Simulation summary

PBEsol predicts that Ga4SiC4 in P63mc, hexagonal (biaxially strained by +1.5% in the (0001) plane) has an average electron effective mass of 0.26 m_0. HSE06 predicts that tetragonal calcium titanium oxide perovskite (-0.75% [110] uniaxial strain) (remark: doubtful) has an average electron effective mass of 0.78 m_0. TASK predicts that Mg2YPO6 in R3, rhombohedral has an average electron effective mass of 1.28 m_0. In the lab, unstrained ZnO (P63mc) shows an electron mass of 0.3 m_e. r2SCAN predicts that wurtzite zinc(II) oxide (biaxially strained by -2.4% in the (10-10) plane) has an average electron effective mass of 0.19 m_0.